## NbO₂ (niobium dioxide) [#88]
hybrid DFT (HSE06) results
computed minimum direct band gap: 1.588 eV

## pyrochlore lead metastannate
DFT (LDA) results
computed Eg: 0.00 eV
measured: band gap 2.8 eV (powder, UV-vis diffuse reflectance)

## Cd₂Se₅Zn₃ [#119]
DFT (PBEsol) results
hole eff. mass (directional harmonic avg.): 0.186 m₀

## Ca₂Sb₂SeSr₂ [#139]
DFT (r2SCAN) results
enthalpy of formation: -1.45 eV per atom

## AuCd₃Sr₄ [#25]
hybrid DFT (HSE06) results
average volume per atom: 34.8 Å³/atom

## AlHfNiPd [#186]
SevenNet-0 (machine-learned potential) results
average volume per atom: 15.8 Å³/atom

## GePt₃Si₂Ti₃ [#174]
DFT (r2SCAN) results
average volume per atom: 15.1 Å³/atom

## Al₄B₃N₈Sc [#156]
rev-vdW-DF2 results
average volume per atom: 8.1 Å³/atom

## Sn₂Te₄V [#2]
DFT (r2SCAN) results
remark: doubtful: so small a gap may close between the k-points
computed Eg: 0.03 eV

## InGaMgO4 [R3m]
DFT (LDA) results
computed minimum direct band gap: 2.161 eV

## N₂PbZr [#166]
vdW-DF3-opt2 results
single-crystal elastic constant C33: 305.4 GPa
single-crystal elastic constant C44: 77.42 GPa
Hill-averaged Poisson ratio: 0.241
longitudinal wave velocity of the polycrystalline aggregate: 5.536 km s⁻¹
shear sound speed (polycrystalline): 3.233 km s⁻¹
θD from elastic constants: 435.3 K

## CoIr₄Ru₃ [#38]
MS-PBEl results
remark: doubtful: it includes the strain energy of another functional's geometry
enthalpy of formation: 0.02 eV per atom

## Sc2S2Te [Immm]
rev-vdW-DF2 results
lowest zone-center optical phonon frequency (negative if imaginary): 47.66 cm-1

## CrMnPt₆ [#123], +1% equibiaxial strain in (110)
DFT (r2SCAN) results
average volume per atom: 15.1 Å³/atom

## ZrS [P4/nmm]
DFT (PBEsol) results
average volume per atom: 17.3 Å³/atom
measured: volume 19.88 Å³/atom (diffraction)

## P₂SSeTe [#12]
r2SCAN+D3(BJ) results
remark: doubtful: it includes the strain energy of another functional's geometry
enthalpy of formation: 0.04 eV per atom

## AgBa₂F₂LiTe₂ [#115]
DFT (LDA) results
enthalpy of formation: -2.25 eV per atom

## SiC (silicon carbide) [#156]
non-SCC DFTB (tight binding) results
average volume per atom: 10.5 Å³/atom
measured: SiC (51-layer polytype, R3m): volume 10.34 Å³/atom (diffraction)

## CaO₆Pb₂Ti [#99]
MACE-MPA-0 (machine-learned potential) results
average volume per atom: 15.1 Å³/atom

## S₆TiZr₂ [#162], P3̄1m atomic arrangement with 33% mixed pairs
r2SCAN+rVV10 results
average volume per atom: 21.6 Å³/atom

## O₃PbV [#11], collinear AFM, moments changing sign from one (010) plane to the next
DFT (r2SCAN) results
average volume per atom: 14.9 Å³/atom
measured: O3PbV (P4mm): volume 13.49 Å³/atom (293 K, diffraction)

## CdGeI₄ [#12], under 8 GPa
rev-vdW-DF2 results
computed Eg: 1.38 eV

## Co₃Ni₄RuSi₄ [#9]
DFT (PBEsol) results
average volume per atom: 10.8 Å³/atom

## C₃TaTi₃ [#63]
SOGGA results
average volume per atom: 11.3 Å³/atom